DFT results

- Ge13C in I-4m2, -1% biaxial strain in the (001) plane: DFT (PBEsol) (remark: without LO-TO splitting) highest Γ-point phonon frequency 458 cm^-1
- L12 SnPd3: r2SCAN meta-GGA cell volume per atom 16.1 A^3/atom; vs experiment: volume = 15.71 Å³/atom (diffraction)